Simulation summary

(112̄0) TaZrC₂ surface [R3̄m], film 4.8 angstroms in thickness; DFT-PBE; work function φ 3.78 eV
Ag3Zn3CdSn [Pmm2], Sb substituting for Sn, 1 in 4; DFT-r2SCAN (remark: doubtful: it includes the strain energy of another functional's geometry); substitution energy E_sub 0.14 eV
Zn₄Na₄AsPSb₂ [I4mm]; SevenNet-l3i5 (machine-learned potential); formation energy -0.36 eV atom⁻¹
WNbS₂Se₂ [P6̄m2], neutral W antisite on the Nb site, 24-atom simulation cell; PBE+D3(BJ); average outward movement of the atoms coordinating the defect site -0.036 Å; largest host-atom relaxation distance 0.066 Å
(100) CoRu₃ surface [Imm2], film 8.0 angstroms in thickness; DFT-PBE; magnetic moment 0.33 Bohr magnetons per atom
O3-type CrNaS₂; DFT-HSE06; calculated widest band gap in the vicinity of the Fermi level 2.396 eV; calculated energy separation between the highest filled and lowest empty states 2.396 eV; maximum spin magnetic moment on a single atom 2.888 Bohr magnetons [observed: ordered moment 3 μB (O3-type layered, rhombohedral, for Cr, quoted experimental value)]
AgMo₂KC₂ [P6̄m2], Ag-site Pt, on 1 of 4 sublattice sites; MACE-MPA-0 (machine-learned potential); substitution energy E_sub -1.00 eV
B2 FeCo; EAM (force field); volume per atom 11.4 Å³ per atom [observed: volume 11.66 Å³/atom (diffraction)]
(112̄0) Si₃C₂Ge surface [P3m1], film 8.1 angstroms in thickness; DFT-PBEsol; DOS near EF (about ±0.2 eV) 0.184 states/eV per atom
CoPt2Si6 [Immm]; DFT-PBEsol; formation energy -0.54 eV atom⁻¹
Ag₂IBr [P4/mmm]; DFT-r2SCAN; volume per atom 26.5 Å³ per atom
Ag₃Na₅Se₄ [P4̄3m]; DFT-r2SCAN; effective mass of electrons 0.14 m₀